Calculated properties

AlInPd<sub>4</sub>La<sub>2</sub> [#164] / DFT (r2SCAN) / lattice constant a 4.555 Å / lattice constant c 9.556 Å / density 8.173 g/cm³ / mean distance to the nearest neighbour 2.786 Å / shortest distance between two atoms 2.703 Å
M-TaYO<sub>4</sub> [#15], Br atom occupying an O lattice site (3-fold site), on 1 of 16 sublattice sites / hybrid DFT (HSE06) / lattice constant a 7.043 Å / lattice constant b 11.18 Å / lattice constant c 5.108 Å / mean distance from the doped site to its nearest neighbour 2.546 Å / change in volume per atom 5.551 %
Nb<sub>4</sub>Ba<sub>5</sub>LiO<sub>15</sub> [#166], W atom occupying a Nb lattice site (3-fold site), on 1 of 4 sublattice sites / DFT (r2SCAN) / lattice constant a 5.786 Å / lattice constant c 35.59 Å / mean distance from the doped site to its 3 nearest neighbours 1.873 Å / change in volume per atom -1.063 %
ZnCoHfSc [#99], Zr atom occupying a Hf lattice site, doped with 12.5% zirconium / DFT-PBEsol / lattice constant a 3.173 Å / lattice constant c 6.504 Å / mean distance from the doped site to its 13 nearest neighbours 2.905 Å / change in volume per atom 0.143 %
Fe<sub>2</sub>NbBa<sub>3</sub>O<sub>9</sub> [#164], Mn atom occupying a Fe lattice site, on 1 of 4 sublattice sites / DFT (r2SCAN) / lattice constant a 5.669 Å / lattice constant c 6.960 Å / mean distance from the doped site to its 6 nearest neighbours 1.961 Å / change in volume per atom -0.520 %
In<sub>4</sub>Ca<sub>3</sub>Ge<sub>2</sub> [#157] / DFT (r2SCAN) / lattice constant a 7.605 Å / lattice constant c 4.538 Å
InAl3P3As [Pmm2], Ge substituting for P (site 3 of 3), 1 in 12 / DFT (r2SCAN) / lattice constant a 4.001 Å / lattice constant b 3.965 Å / lattice constant c 11.37 Å / mean distance from the doped site to its 4 nearest neighbours 2.467 Å / change in volume per atom 1.034 %
zincblende AlN, Ag atom occupying an Al lattice site, on 1 of 27 sublattice sites / DFT (r2SCAN) / lattice constant a 4.392 Å / mean distance from the doped site to its 4 nearest neighbours 2.148 Å / change in volume per atom 1.509 %
Mo<sub>2</sub>STe<sub>3</sub>, Se atom occupying a Te lattice site (site 2 of 3) in a sheet, on 1 of 18 sublattice sites / DFT (r2SCAN) / lattice constant a 3.451 Å / lattice constant b 5.963 Å / height between the outermost atoms 3.743 Å / mean distance from the doped site to its 3 nearest neighbours 2.539 Å / change in area per atom -0.588 %
wolframite-type VInO<sub>4</sub> [#13] / DFT-PBEsol / lattice constant a 4.739 Å / lattice constant b 5.632 Å / lattice constant c 4.938 Å
Pt<sub>7</sub>Cr [#225] / DFT (r2SCAN) / lattice constant a 7.850 Å
α′-Ga<sub>2</sub>S<sub>3</sub> [#9] / hybrid DFT (HSE06) / lattice constant a 11.34 Å / lattice constant b 6.498 Å / lattice constant c 7.075 Å / β of the conventional cell 121.2 ° [measured: a = 11.121, b = 6.409, c = 7.012 Å (powder, synchrotron X-ray diffraction, on the paper's own axes)]